DFT results

Mg4In5Ga, (001)-oriented slab, about 14 Å thick (on the ordered crystal's own axes), with Al for the outermost In by r2SCAN meta-GGA → mean density of states in a window of roughly ±0.2 eV centred on EF 0.364 states/eV per atom
RhPt3In, (001)-oriented slab, about 8 Å thick ({110} on the underlying tetragonal axes), with Ga for the outermost In by r2SCAN meta-GGA → mean density of states in a window of roughly ±0.2 eV centred on EF 1.025 states/eV per atom
V3Mo2 (space group R-3m, #166), (11-20) surface, 8.5 Å film by MS-B86bl → mean density of states in a window of roughly ±0.2 eV centred on EF 1.082 states/eV per atom
MnFe7 (space group Cmmm, #65), (010) surface, 3.9 Å film by DFT (PBEsol) (remark: doubtful) → mean density of states in a window of roughly ±0.2 eV centred on EF 1.133 states/eV per atom, degree of spin polarisation around EF -29.61 %, maximum local spin moment 2.590 μ_B
TiAl5 (space group C2/m, #12), (010) surface, 12.8 Å film by HSE06 hybrid DFT → mean density of states in a window of roughly ±0.2 eV centred on EF 0.396 states/eV per atom
Zr2TiC2 (space group C2/m, #12), (010) surface, 4.7 Å film by r²SCAN+SOC → mean density of states in a window of roughly ±0.2 eV centred on EF 0.688 states/eV per atom
V2FePt3, (010)-oriented slab, about 11 Å thick ({110} on the underlying tetragonal axes) by DFT (PBEsol) (remark: not the ground state; doubtful) → mean density of states in a window of roughly ±0.2 eV centred on EF 1.110 states/eV per atom, degree of spin polarisation around EF -18.96 %, maximum local spin moment 2.359 μ_B
Pd2Ag7 (space group P-31m), (10-10) surface, 8.5 Å film by DFT (PBEsol) (remark: doubtful) → mean density of states in a window of roughly ±0.2 eV centred on EF 0.413 states/eV per atom
Sr6Pt2Pd (space group P-31m), (11-20) surface, 11.0 Å film by HSE06 hybrid DFT → mean density of states in a window of roughly ±0.2 eV centred on EF 0.511 states/eV per atom
IrCo (space group I41/amd, #141), (001) surface, 7.4 Å film by HSE06 hybrid DFT → mean density of states in a window of roughly ±0.2 eV centred on EF 0.593 states/eV per atom, degree of spin polarisation around EF 2.58 %, maximum local spin moment 2.168 μ_B
Nb2WSi2 (space group P4/mbm, #127), (100) surface, 13.1 Å film by DFT (PBEsol) → mean density of states in a window of roughly ±0.2 eV centred on EF 0.492 states/eV per atom
Y2SbTe (space group P4/mmm, #123) by r2SCAN meta-GGA → mean density of states in a window of roughly ±0.2 eV centred on EF 0.366 states/eV per atom, average vF 7.351 10⁵ m/s
Fe3As (space group P63/mmc, #194) by PBEsol+SOC → mean density of states in a window of roughly ±0.2 eV centred on EF 0.985 states/eV per atom, maximum local spin moment 1.980 μ_B, largest absolute orbital contribution to an atom's magnetic moment 0.046 μ_B
Au8Sb, (110) film, about 13 Å thick, with Ag for the outermost Au by EV93 → mean density of states in a window of roughly ±0.2 eV centred on EF 0.345 states/eV per atom
MoCoNi2Si5 (space group I-4m2, #119), (100) surface, 5.6 Å film by r2SCAN meta-GGA → mean density of states in a window of roughly ±0.2 eV centred on EF 0.611 states/eV per atom
IrPdSi2 (space group P21/m, #11), (010) surface, 5.3 Å film by r2SCAN meta-GGA → mean density of states in a window of roughly ±0.2 eV centred on EF 0.352 states/eV per atom
Pt5NiGeSi2 (space group Amm2, #38), (010) surface, 11.5 Å film by HSE06 hybrid DFT → mean density of states in a window of roughly ±0.2 eV centred on EF 0.178 states/eV per atom
Ru3RhAl4 (space group I4/mmm, #139), (100) surface, 10.5 Å film by DFT-LDA (remark: doubtful) → mean density of states in a window of roughly ±0.2 eV centred on EF 0.711 states/eV per atom
MgYAuAg, (110)-oriented slab, about 7 Å thick by WC → mean density of states in a window of roughly ±0.2 eV centred on EF 0.628 states/eV per atom
Sr2Pt2Pd2P3 (space group I-4m2), (100) surface, 8.3 Å film by DFT (PBEsol) → mean density of states in a window of roughly ±0.2 eV centred on EF 0.503 states/eV per atom
Nb3WMo2 (space group Cm, #8), (010) surface, 8.0 Å film by optB88-vdW → mean density of states in a window of roughly ±0.2 eV centred on EF 1.012 states/eV per atom
SrY4Rh5 (space group P4/mmm), (110) surface, 9.6 Å film by EV93 (remark: doubtful) → mean density of states in a window of roughly ±0.2 eV centred on EF 0.653 states/eV per atom
Ti4AuGaC2 (space group P-6m2, #187), (11-20) surface, 7.6 Å film by r²SCAN+SOC → mean density of states in a window of roughly ±0.2 eV centred on EF 0.636 states/eV per atom
rock salt chromium nitride by TM (remark: not the ground state) → mean density of states in a window of roughly ±0.2 eV centred on EF 0.884 states/eV per atom, average vF 2.092 10⁵ m/s, degree of spin polarisation around EF 79.09 %, maximum local spin moment 2.637 μ_B; vs lab value: ordered moment = 2.4 μB (for Cr, in the orthorhombic phase below the Néel point, by neutron diffraction)
Sc2O, (101)-oriented slab, about 12 Å thick by MS-B86bl → mean density of states in a window of roughly ±0.2 eV centred on EF 0.789 states/eV per atom
Mn2Ga2Se5 (space group P-3m1, #164) by r²SCAN+SOC (remark: not the ground state) → mean density of states in a window of roughly ±0.2 eV centred on EF 0.054 states/eV per atom, maximum local spin moment 4.436 μ_B, largest absolute orbital contribution to an atom's magnetic moment 0.008 μ_B
La5FeAg2 (space group Pbam, #55), (100) surface, 9.1 Å film by DFT (PBEsol) → mean density of states in a window of roughly ±0.2 eV centred on EF 1.076 states/eV per atom
molybdenum diarsenide (space group C2/m, #12), (110) surface, 12.1 Å film by WC → mean density of states in a window of roughly ±0.2 eV centred on EF 0.591 states/eV per atom
CrRu5Si4 (space group P4/mmm, #123) by HISS (remark: not the ground state) → mean density of states in a window of roughly ±0.2 eV centred on EF 0.191 states/eV per atom, maximum local spin moment 3.172 μ_B
EuIrSn2 (space group Cmcm, #63), (001) surface, 7.5 Å film by HSE06 hybrid DFT → mean density of states in a window of roughly ±0.2 eV centred on EF 0.428 states/eV per atom, degree of spin polarisation around EF 10.23 %, maximum local spin moment 6.936 μ_B
BaSrCuGe, (11-20)-oriented slab, about 9 Å thick (on the ordered crystal's own axes), with La for the outermost Ba by HSE06 hybrid DFT → mean density of states in a window of roughly ±0.2 eV centred on EF 0.302 states/eV per atom, degree of spin polarisation around EF 63.11 %, maximum local spin moment 0.119 μ_B
YNiSiN (space group P4/nmm, #129), (100) surface, 3.6 Å film by mBEEF → mean density of states in a window of roughly ±0.2 eV centred on EF 0.260 states/eV per atom